Simulation summary

At the SOGGA level, Ni3AuC in Pm-3m shows a bulk elastic modulus of 242 GPa.
At the r2SCAN level, Au3Ag2Zn in Cmmm (-1.5% uniaxial strain along [100]) (remark: doubtful) shows a b of 12.47 Å and a unit-cell edge length c of 7.979 Å.
According to HSE06, the Y-Ni-Sn-Al compound YNi4SnAl2 in R-3m, no. 166 has a bulk elastic modulus of 106 GPa.
At the HSE12s level, the Pt-Mn compound Pt3Mn4 in R3, no. 146 (P = 5 GPa) (remark: not the ground state) shows a calculated band-gap energy of 0.0 eV.
According to PBEsol, the scandium oxide Sc2O3 in R-3, no. 148 has a calculated direct band gap of 4.112 eV. Experimentally, Sc2O3 (Ia-3) has a band gap of 6.0 eV (approximate).
According to PBEsol+DMFT, Nb2CSe2 in P-3m1 has a largest long-lived d-shell local moment in the paramagnetic state of 0.071 Bohr magnetons, a largest equal-time local magnetic moment of any d shell of 1.670 Bohr magnetons and a quasi-particle mass in units of the bare band mass of 1.056.
According to r2SCAN, BaSbH in P1 (+3% biaxial strain in the (010) plane) has a calculated band-gap energy of 0.5 eV.
At the HSE06 level, the tungsten ruthenium cobalt silicide W2RuCo2Si4 in P3m1, no. 156 shows an atomic volume of 14 A^3/atom.
At the PBEsol level, the Hf-Zn-Al compound Hf5Zn4Al in P4/mmm, no. 123 (remark: without LO-TO splitting) shows a top zone-centre optical mode of 287 cm⁻¹.
At the PET-OMat-S (machine-learned potential) level, the Mo-Rh-Ni-Ag compound MoRhNiAg in P4mm, no. 99 (remark: without LO-TO splitting) shows a top zone-centre optical mode of 226 cm⁻¹.
At the LDA level, Mg4Zn4S7Se in P3m1, no. 156 (biaxially strained by +3% in the (10-10) plane) shows a calculated band-gap energy of 1.4 eV.
According to rVV10, Hf2Br5Cl in Amm2 (remark: without LO-TO splitting) has a top zone-centre optical mode of 277 cm⁻¹.
At the r²SCAN+rVV10 level, the Ti-Nb-Ru compound Ti2Nb3Ru5 in P4/mmm, no. 123 shows a DOS near EF (about ±0.2 eV) of 0.867 states/eV per atom.
At the WC level, the Mg-Sc-Ir compound MgSc2Ir in P4/mmm, no. 123 shows an E_form of -0.5 eV per atom.
According to vdW-DF-cx, Hf2TiW3C2 in P3m1 (+2.25% biaxial strain in the (0001) plane, other dimensions held) has a DOS near EF (about ±0.2 eV) of 1.007 states/eV per atom.
At the PBEsol+DMFT level, Fe2TeSeS2 in Pm (+2% biaxial strain in the (100) plane) shows a largest long-lived d-shell local moment in the paramagnetic state of 0.246 Bohr magnetons and a largest equal-time local magnetic moment of any d shell of 1.656 Bohr magnetons.
At the r²SCAN+rVV10 level, ScGeTe4 in Cmc21, no. 36 (P = 6 GPa) shows a unit-cell parameter a of 3.813 Å, a b of 14.97 Å, a unit-cell edge length c of 10.85 Å, a calculated density of 6.736 g/cm3, a mean nearest-neighbour distance of 2.712 Å and a shortest center-to-vertex distance in the Sc coordination polyhedron of 2.867 Å.
At the MACE-MPA-0+D3(BJ) (machine-learned potential) level, the magnesium indium selenide MgIn2Se4 in R-3m, no. 166 shows an E_form of -0.8 eV per atom.
At the r2SCAN level, the lanthanum palladium oxide La4PdO7 in C2/m, no. 12 (uniaxial strain ∥ [100]: -3%) shows a largest O–ligand distance in the first coordination shell of 2.470 Å and a mean strain normal to the load axis of 1.294 %.
At the SevenNet-0 (machine-learned potential) level, the potassium aluminum fluoride K2AlF6 in P-3m1, no. 164 shows a Hill shear modulus of 12.91 GPa, a Hill-averaged Young's modulus of 34.27 GPa, a C11 of 65.85 GPa, a C12 of 26.94 GPa, a C13 of 20.68 GPa and a C33 of 40.97 GPa.
At the r2SCAN level, the Ni-Au-Cu-Sn compound Ni2Au3CuSn6 in P-31m, no. 162 shows a unit-cell parameter a of 7.194 Å, a unit-cell edge length c of 5.319 Å, a calculated density of 10.34 g/cm3, a mean nearest-neighbour distance of 2.644 Å, a shortest center-to-vertex distance in the Au coordination polyhedron of 2.659 Å and a largest Au–ligand distance in the first coordination shell of 2.874 Å.
According to HSE12, C5FeS5 in C2/c has a calculated direct band gap of 3.177 eV and a reciprocal of the direction-averaged inverse hole effective mass of 1.772 m₀.
At the PBEsol level, the cobalt nickel indium antimonide CoNi2InSb in P3m1, no. 156 (at the lattice parameters of PdNi2InSb) shows a DOS near EF (about ±0.2 eV) of 0.841 states/eV per atom, a Hill shear modulus of 44.56 GPa, a Hill-averaged Young's modulus of 116.8 GPa, a C11 of 180.1 GPa, a C12 of 108.3 GPa and a C13 of 46.95 GPa.
At the r2SCAN level, FePt3 in R-3m (on the lattice of MoPt3) shows a DOS near EF (about ±0.2 eV) of 0.843 states/eV per atom, an average band velocity magnitude at EF of 4.862 10⁵ m/s, a degree of spin polarisation around EF of -23.90 %, a Hill shear modulus of 61.29 GPa, a Hill-averaged Young's modulus of 166.1 GPa and a C11 of 323.5 GPa.
At the HSE06 level, Zr8CuNiGa2 in P422 shows a calculated band-gap energy of 0.0 eV.
At the r2SCAN level, Mn5SeTe4 in I-4m2, no. 119 (remark: not the ground state) shows a C44 of 17.72 GPa, a highest spin moment of any atom of 4.636 Bohr magnetons, a ν_VRH of 0.369, a polycrystalline longitudinal sound velocity of 3.665 km s⁻¹, a vt (polycrystal) of 1.669 km s⁻¹ and a Debye temperature from elastic wave velocities of 178.2 K.
According to r²SCAN+rVV10, the Ba-Ca-Pd-Cu compound BaCa3Pd6Cu2 in R3m, no. 160 has a DOS near EF (about ±0.4 eV) of 0.372 states/eV per atom.
At the PBEsol level, the Fe-Ni compound Fe3Ni2 in P-3m1, no. 164 shows a net magnetic moment μ of 1.9 μ_B/atom. Measurements on Fe0.6Ni0.4 (alloy, Fm-3m) find a saturation moment per atom of 1.673 μB (5 K, SQUID magnetometry).
According to SevenNet-0 (machine-learned potential), Ag2CdGeS2Se2 in Fmm2 has an E_form of -0.3 eV per atom.
According to SCAN+rVV10, the Ta-Nb-Ir compound Ta2Nb2Ir5 in Immm, no. 71 has a DOS near EF (about ±0.2 eV) of 0.495 states/eV per atom.
According to r2SCAN, tetragonal AgInS2 (biaxially strained by +0.75% in the (001) plane) has a strain energy of 0.346 meV atom⁻¹ and an average of the two in-plane principal stresses (tension taken as positive) of 0.309 GPa.
At the HSE06 level, the magnesium cadmium selenide MgCdSe2 in Amm2, no. 38 (biaxially strained by +1% in the (100) plane) shows a calculated direct band gap of 2.317 eV, a median of the optical transition energies of 6.699 eV, a strain energy of 0.496 meV atom⁻¹ and an average of the two in-plane principal stresses (tension taken as positive) of 0.373 GPa.